Calculated properties

With HSE06, we obtain for Lu2Mg5O8 in I4/mmm a calculated VBM–CBM gap of 5.34 eV.

Calculations on Ba3GeNb32O56 in P1 with HSE06 yield a calculated VBM–CBM gap of 0.87 eV.

With HSE06+D3, we obtain for InNHF in P2₁, monoclinic a calculated VBM–CBM gap of 2.93 eV.

Calculations on Bi(SO₃)F in P2₁/m, monoclinic with HSE06 yield a calculated VBM–CBM gap of 4.89 eV.

Calculations on Ba4Hf3O8(O2)2 in C2/m with HSE06 yield a calculated VBM–CBM gap of 4.35 eV.

With HSE06, we obtain for gamma-GeSe in P63mc a calculated VBM–CBM gap of 0.17 eV. As measured, GeSe (P63mc) has an optical gap of 0.5 eV (nanostructure, doped, 295 K, synchrotron FTIR absorbance).

Calculations on Y₂HgSe₄ in Fd3̄m, cubic with r2SCAN+rVV10 yield a calculated VBM–CBM gap of 0.22 eV.

With HSE06, we obtain for Rb8Mo3O12(AsO4) in P-1 a calculated VBM–CBM gap of 2.20 eV.

Calculations on Hf₂Co₂SnTe in P4̄m2, tetragonal with HSE06 yield a calculated VBM–CBM gap of 1.34 eV.

With G0W0 with spin-orbit coupling, we obtain for Rb2Na4Ba6Sr3Te12 in R3 a calculated VBM–CBM gap of 3.59 eV.

With DD-r2SCANH with spin-orbit coupling, we obtain for K3GeTe3 in C2/c a calculated VBM–CBM gap of 2.38 eV.

With DD-r2SCANH with spin-orbit coupling, we obtain for MgCdGe₂P₄ in I4̄, tetragonal a calculated VBM–CBM gap of 2.24 eV.

Calculations on Cs₅Ba₄Nb₄O₁₆ in Cmcm, orthorhombic with HSE06 yield a calculated VBM–CBM gap of 0.00 eV.

Calculations on ZnBe₃Se₃S in Pmn2₁, orthorhombic with r2SCAN yield a calculated VBM–CBM gap of 3.40 eV.

Calculations on Ba3Nb6Si4O26 in P31m with HSE06 yield a calculated VBM–CBM gap of 4.34 eV.

Calculations on BeGa₂O₄ in Pnma, orthorhombic with DD-r2SCANH with spin-orbit coupling yield a calculated VBM–CBM gap of 6.86 eV.

With r2SCAN, we obtain for hexagonal CoNiP in P-62m a calculated VBM–CBM gap of 0.00 eV.

With r2SCAN, we obtain for HfNiSb in P6₃mc, hexagonal a calculated VBM–CBM gap of 0.00 eV.

With HSE06, we obtain for Ge2SeS in P-6 a calculated VBM–CBM gap of 1.40 eV. When Ge2SeS (alloy, Pnma) is measured, the band gap is 1.28 eV (optical absorption).

With r2SCAN, we obtain for GdScN₂ in R3̄m, rhombohedral a calculated VBM–CBM gap of 0.00 eV.

Calculations on ThSiPO₂N₃ in P2₁/c, monoclinic with HSE06 yield a calculated VBM–CBM gap of 4.83 eV.

With r2SCANh, we obtain for Ca₁₆La₇Sb₈AsO₄₈ in P1, triclinic a calculated VBM–CBM gap of 4.58 eV.

With r2SCAN+rVV10, we obtain for EuMg8Hg23Te32 in P-42m a calculated VBM–CBM gap of 0.00 eV.

With HSE06+D3, we obtain for KMo₂O₄F₅ in P2₁/m, monoclinic a calculated VBM–CBM gap of 4.49 eV.